Simulation summary

According to r²SCAN, Ba2Cd2Au4ZnAg (space group C222) has a formation energy from the elements of -0.5 eV per atom.
According to r²SCAN, ordered Hf0.75Zr0.25O2 (space group P-4m2, tetragonal) ((100) biaxial strain, ε = -2.25%) has a strain energy per atom of 11.43 meV atom⁻¹ and a half-trace of the in-plane stress tensor (compression negative) of -7.644 GPa.
At the rVV10 level, WO2Cl2 (space group Cmcm, orthorhombic) (remark: without LO-TO splitting) shows an ω_max(Γ) of 752 cm⁻¹.
According to GGA-PBEsol, ordered Cd0.375Hg0.25Zn0.375S (space group P3m1, trigonal) (remark: without LO-TO splitting) has an ω_max(Γ) of 332 cm⁻¹.
According to PET-OMat-S (machine-learned potential), Ir2MoTiY (space group I-4m2, tetragonal) has a minimum optical phonon frequency ω_min at the Γ point (imaginary modes negative) of 102.6 cm⁻¹.
At the HSE level, BiCdSr2Sb (space group Cmc2_1, orthorhombic) shows a minimum optical phonon frequency ω_min at the Γ point (imaginary modes negative) of 43.85 cm⁻¹.
According to DFT-LDA, ZrSe3 (space group P21/m) (+2% uniaxial strain along [010], other dimensions held) has a calculated lowest direct bandgap of 0.699 eV.
According to GGA-PBEsol, ZnAgSH (space group R-3m, rhombohedral) (with the lattice vectors of NaZnSH) (remark: without LO-TO splitting) has an ω_max(Γ) of 1348 cm⁻¹.
At the r2SCAN+D3(BJ)-ATM level, CClF3 (space group Cmc2_1, orthorhombic) (P = 2 GPa) shows a V/N of 14 Å3/atom.
According to HSE12, Cr3Rh (space group Pm-3m) has a D(E) averaged from about 0.2 eV below to about 0.2 eV above EF of 0.679 states/eV per atom and a mean carrier speed at the Fermi energy of 5.961 10⁵ m/s.
According to GGA-PBEsol, IrLaScSr2 (space group P4/mmm, tetragonal) has a V/N of 37 Å3/atom.
At the PET-OMat-S (machine-learned potential) level, AgIrCu (space group P4/nmm) shows a minimum optical phonon frequency ω_min at the Γ point (imaginary modes negative) of 52.81 cm⁻¹.
At the HSE level, InCa2NaBr6 (space group R3, rhombohedral) shows a calculated E_gap of 4.2 eV.
According to vdW-DF-cx, TiHfAu (space group P-3m1) has a V/N of 18 Å3/atom.
At the HISS level, Al5AuZr (space group P4/mmm, tetragonal) shows a V/N of 18 Å3/atom.
According to rev-vdW-DF2, ordered Mg0.75Hg0.25Te (space group P-43m, cubic) (P = 8 GPa) (remark: without LO-TO splitting) has an ω_max(Γ) of 323 cm⁻¹.
According to GGA-PBEsol, CrMo2W (space group P4/mmm, tetragonal) has an elastic tensor component C13 of 184.0 GPa, an elastic tensor component C33 of 502.3 GPa, an elastic tensor component C44 of 99.92 GPa, a Poisson's ratio (Hill) of 0.311, an aggregate compressional wave velocity VP of 6.069 km/s and a polycrystalline transverse sound velocity of 3.176 km/s.
At the rVV10 level, Bi2In2Se5 (space group P-3m1, trigonal) (-4.5% equibiaxial strain in (0001), other strain components zero) shows a minimum optical phonon frequency ω_min at the Γ point (imaginary modes negative) of 34.53 cm⁻¹.
At the GGA-PBEsol level, Al3AsSb2 (space group P3m1, trigonal) ((0001) biaxial strain, ε = -0.8%) shows a strain energy per atom of 1.402 meV atom⁻¹ and a half-trace of the in-plane stress tensor (compression negative) of -1.012 GPa.
At the HSEsol level, ordered LiGaS0.5Se1.5 (space group C2, monoclinic) shows a calculated lowest direct bandgap of 3.401 eV and a hole eff. mass (directional harmonic avg.) of 0.480 mₑ.
According to DFT-LDA, LiCsSe (space group P4/nmm, tetragonal) has a hole eff. mass (directional harmonic avg.) of 0.891 mₑ, a G_VRH of 14.52 GPa, a VRH-averaged elastic modulus E of 36.55 GPa, an elastic tensor component C11 of 46.31 GPa and an elastic tensor component C12 of 12.35 GPa.
At the GGA-PBEsol level, Mg5CdZn4Sn2 (space group I4/mmm) (+0.8% biaxial strain in the (001) plane) (remark: without LO-TO splitting) shows an ω_max(Γ) of 239 cm⁻¹.
According to GGA-PBEsol, In2ScYN4 (space group Cm, monoclinic) has a polycrystalline transverse sound velocity of 3.903 km/s and a Debye temperature (elastic) of 553.7 K.
At the HSE level, MnP-type NiGe ([001] axis strained uniaxially by -1%) shows a V/N of 13 Å3/atom. In experiments on unstrained NiGe (Pnma), the volume is 13.40 Å³/atom (diffraction).
According to GGA-PBEsol, Ir2HfSi2 (space group I4/mmm, tetragonal) has an elastic tensor component C33 of 413.5 GPa, an elastic tensor component C44 of 77.66 GPa, a Poisson's ratio (Hill) of 0.305, an aggregate compressional wave velocity VP of 5.239 km/s, a polycrystalline transverse sound velocity of 2.774 km/s and a Debye temperature (elastic) of 372.8 K.
At the SevenNet-l3i5 (machine-learned potential) level, Mn3Mo2Si (space group R-3m, rhombohedral) shows a V/N of 13 Å3/atom.
At the N12 level, ZnPd3Mg2 (space group P4/mmm, tetragonal) shows a calculated E_gap of 0.0 eV.
According to HSE06+BSE, h-BN has an EB of the lowest-lying direct exciton of 0.808 eV, a first bright exciton energy EX of 5.202 eV and a n(589 nm) with excitonic effects of 2.186. As measured, it has an exciton binding energy of 130 meV (hexagonal) and a refractive index of 1.952 (3-coordinated, at 589 nm, mean over crystal directions).
At the r²SCAN level, ZnMg2S3 (space group Cc, monoclinic) shows an a-axis length of 6.821 angstrom, a length of lattice vector b of 11.83 angstrom, a cell parameter along the c axis of 6.812 angstrom, a density ρ of 2.690 g cm⁻³, an average nearest-neighbor distance of 2.378 angstrom and a lattice angle β of the conventional cell of 109.3 °.
At the HSEsol level, InLiTiZr (space group P4mm, tetragonal) shows a calculated E_gap of 0.0 eV.
According to SevenNet-0 (machine-learned potential), ordered Ga0.75Al0.25P (space group P-4m2, tetragonal) ((001) biaxial strain, ε = +0.75%) has a strain energy per atom of 0.696 meV atom⁻¹ and a half-trace of the in-plane stress tensor (compression negative) of 0.704 GPa.
At the HSE level, NiPt2Mg (space group C2/m, monoclinic) (remark: doubtful) shows a V/N of 14 Å3/atom.